First-principles data

crystal, symmetry, system, functional, result, experiment
Ga5AlP5As, "Cm, monoclinic", +1% biaxial strain in the (001) plane, DFT (LDA), lattice parameter a 13.08 angstrom; lattice constant b 3.870 angstrom; length of lattice vector c 10.84 angstrom; ρ 4.080 g/cm³; mean nearest-neighbour distance 2.307 angstrom; smallest first-neighbour distance of aluminum 2.380 angstrom, -
In3GaAl2N6, "P3m1, trigonal", -, DFT-PBEsol, lattice parameter a 3.330 angstrom; length of lattice vector c 16.34 angstrom; ρ 5.843 g/cm³; mean nearest-neighbour distance 1.992 angstrom; smallest first-neighbour distance of gallium 1.951 angstrom; longest Ga–neighbour distance in the first coordination sphere 2.011 angstrom, -
Cd5ZnTe6, "P3m1, trigonal", +2.25% biaxial strain in the (11-20) plane, DFT (LDA), lattice parameter a 4.532 angstrom; length of lattice vector c 22.68 angstrom; ρ 5.865 g/cm³; mean nearest-neighbour distance 2.754 angstrom; smallest first-neighbour distance of zinc 2.645 angstrom; longest Zn–neighbour distance in the first coordination sphere 2.740 angstrom, -
Ga3SbAs2, "P3m1, trigonal", -, DFT-PBEsol, lattice parameter a 4.114 angstrom; length of lattice vector c 10.08 angstrom; ρ 5.402 g/cm³; mean nearest-neighbour distance 2.480 angstrom, -
TiTa, "P-3m1, trigonal", -, DFT-PBEsol, lattice parameter a 2.878 angstrom; length of lattice vector c 9.685 angstrom; ρ 10.94 g/cm³; mean nearest-neighbour distance 2.850 angstrom; minimum Ti–neighbor distance d_min 2.822 angstrom, -
HfTiO4, "Pc, monoclinic", -, DFT-PBEsol, lattice parameter a 4.933 angstrom; lattice constant b 4.946 angstrom; length of lattice vector c 5.313 angstrom; ρ 7.490 g/cm³; mean nearest-neighbour distance 1.908 angstrom; β (conventional cell) 96.69 degrees, HfTiO4 (Pbcn): density 7.21 g/cm³
Tl2ClI, "Amm2, orthorhombic", -, rVV10, lattice parameter a 5.040 angstrom; lattice constant b 4.540 angstrom; length of lattice vector c 12.52 angstrom; ρ 6.622 g/cm³; mean nearest-neighbour distance 3.162 angstrom, -
EuAl2Si2, "P-3m1, trigonal", +1.5% uniaxial strain along [0001], DFT-PBE, lattice parameter a 4.181 angstrom; length of lattice vector c 7.107 angstrom; ρ 4.046 g/cm³; mean nearest-neighbour distance 2.629 angstrom; smallest first-neighbour distance of aluminum 2.519 angstrom; longest Al–neighbour distance in the first coordination sphere 2.600 angstrom, "unstrained EuAl2Si2 (P-3m1): a = 4.181, c = 7.259 Å (powder, X-ray diffraction)"
Li3Fe3TeO8, R-3m, -, DFT-PBEsol, lattice parameter a 6.042 angstrom; length of lattice vector c 14.66 angstrom; ρ 4.771 g/cm³; mean nearest-neighbour distance 2.026 angstrom; smallest first-neighbour distance of lithium 2.147 angstrom; longest Li–neighbour distance in the first coordination sphere 2.213 angstrom, -
NbPO5, P4/nmm, -2% biaxial strain in the (001) plane, DFT-PBE, lattice parameter a 6.351 angstrom; length of lattice vector c 4.324 angstrom; ρ 3.882 g/cm³; mean nearest-neighbour distance 1.595 angstrom; smallest first-neighbour distance of oxygen 1.533 angstrom; longest O–neighbour distance in the first coordination sphere 1.751 angstrom, -
InGaPSb, "Pm, monoclinic", -1.5% uniaxial strain along [100], DFT-PBEsol, lattice parameter a 5.901 angstrom; lattice constant b 4.241 angstrom; length of lattice vector c 8.525 angstrom; ρ 5.250 g/cm³; mean nearest-neighbour distance 2.502 angstrom; smallest first-neighbour distance of antimony 2.596 angstrom, -
Ge2Ga2Te5, P-3m1, -, rev-vdW-DF2, lattice parameter a 4.131 angstrom; ρ 6.280 g/cm³; mean nearest-neighbour distance 2.843 angstrom, -